{"compound": "SnGe₂Se₃", "space_group": "Cm, monoclinic", "system": "(010) face, 6.0-Å-thick slab", "method": "DFT (LDA)", "theoretical minimum vertical band gap [eV]": 0.593}
{"compound": "ordered AlP₀.₂As₀.₈", "space_group": "R3m, rhombohedral", "system": "(11-20) face, 8.0-Å-thick slab", "method": "DFT-HSE06", "theoretical minimum vertical band gap [eV]": 2.166}
{"compound": "w-BN", "system": "(11-20) face, 5.1-Å-thick slab", "experimental value": "BN (hexagonal (layered), P63/mmc): smallest direct gap 6.42 eV (film, 300 K, photocurrent excitation spectroscopy)", "method": "DFT-HSE06", "theoretical minimum vertical band gap [eV]": 5.377}
{"compound": "InAlGaP₃", "space_group": "P3m1, trigonal", "method": "DFT-PBE", "theoretical minimum vertical band gap [eV]": 1.120}
{"compound": "Tl2TiF6", "space_group": "P-3m1", "system": "(11-20) surface, 11.8 Å film", "method": "PBEsol+U", "theoretical minimum vertical band gap [eV]": 4.001}
{"compound": "InGaS2", "space_group": "R3m", "system": "sheet, 4 layers", "method": "vdW-DF", "theoretical minimum vertical band gap [eV]": 1.041}
{"compound": "Ca₂SrPBi", "system": "(110) thin film, with a thickness of about 9 Å, orientation given in the ordered crystal's own axes", "method": "PBE+D3", "theoretical minimum vertical band gap [eV]": 0.626}
{"compound": "zinc-blende GaN", "space_group": "F-43m", "system": "(110) surface, 6.3 Å film", "experimental value": "bulk GaN (zincblende, F-43m): band gap 3.23 eV (direct, modulated photoreflectance)", "method": "DFT (LDA)", "theoretical minimum vertical band gap [eV]": 1.789}
{"compound": "ordered Cd₀.₅Zn₀.₅Te", "space_group": "R3m, rhombohedral", "system": "(11-20) face, 8.8-Å-thick slab", "method": "DFT-PBEsol", "theoretical minimum vertical band gap [eV]": 1.621}
{"compound": "YSc2InN4", "space_group": "I-4m2", "method": "DFT-HSE06", "theoretical minimum vertical band gap [eV]": 1.830}
{"compound": "ThTe₂I₂", "space_group": "C2/m, monoclinic", "system": "2D form, 2-layer", "method": "DFT-HSE06", "theoretical minimum vertical band gap [eV]": 1.868}
{"compound": "clinoenstatite-type MgGeO₃", "system": "(001) face, 7.6-Å-thick slab", "experimental value": "bulk MgGeO3 (Pbca): optical gap 5.68 eV (polycrystal, 295 K, diffuse reflectance)", "method": "HSE06@PBE", "theoretical minimum vertical band gap [eV]": 3.706}
{"compound": "BaSiN₂", "space_group": "Cmce, orthorhombic", "system": "(001) face, 7.7-Å-thick slab", "experimental value": "bulk BaSiN2 (Cmce): band gap 4.1 eV (powder, diffuse reflectance)", "method": "HSE06@PBE", "theoretical minimum vertical band gap [eV]": 2.813}
{"compound": "Ge", "system": "(110) face, 10.1 Å film with H-terminated surfaces", "method": "RPBE", "theoretical minimum vertical band gap [eV]": 0.694}
{"compound": "Pb2SnSe3", "space_group": "P-3m1", "experimental value": "Pb2SnSe3 (alloy, Fm-3m): band gap 0.1 eV (film, doped, 2 K, infrared Landau-level magneto-spectroscopy)", "method": "DFT-HSE06", "theoretical minimum vertical band gap [eV]": 0.275}
{"compound": "Nb₂LiNaBr₁₂", "space_group": "Pc, monoclinic", "system": "2D form, number of layers: 1", "method": "PBE+D3(BJ)", "theoretical minimum vertical band gap [eV]": 1.485}